DFT results

With DFT (r2SCAN), we obtain for O4SnTi [I41md] a r2SCAN-calculated ε_inf of 5.36.
Calculations on MgNa2O6Si2 [Fdd2] with DFT (r2SCAN) yield a r2SCAN-calculated ε_inf of 2.34.
Calculations on CuHoO8W2 [P2/c] with DFT (r2SCAN) yield a r2SCAN-calculated ε_inf of 6.29.
With DFT (r2SCAN), we obtain for hexagonal GeO2 a r2SCAN-calculated ε_inf of 2.94. Experiment gives GeO2 (P42/mnm) an electronic permittivity of 4.4 (along c).
With DFT (r2SCAN), we obtain for Na3TlAg2O6 [C2/m] a r2SCAN-calculated ε_inf of 5.40.
Calculations on wurtzite-derived orthorhombic N2SnZn [Pna21] with DFT (r2SCAN) yield a r2SCAN-calculated ε_inf of 7.60.
With DFT (r2SCAN), we obtain for wurtz-stannite Cu2HgS4Si a r2SCAN-calculated ε_inf of 8.07.
Calculations on Ag2In2S5Zn [Cm] with DFT (r2SCAN) yield a r2SCAN-calculated ε_inf of 6.49.
With DFT (r2SCAN), we obtain for Na3LuF6 [R3] a r2SCAN-calculated ε_inf of 1.92.
Calculations on Bi2Ge2Se5 [P-3m1] with DFT (r2SCAN) yield a r2SCAN-calculated ε_inf of 21.89.
With DFT (r2SCAN), we obtain for ordered Mg0.5Hg0.5SnAs2 [I-4] a r2SCAN-calculated ε_inf of 14.54.
Calculations on pyrite-type CdS2 with DFT (r2SCAN) yield a r2SCAN-calculated ε_inf of 6.67.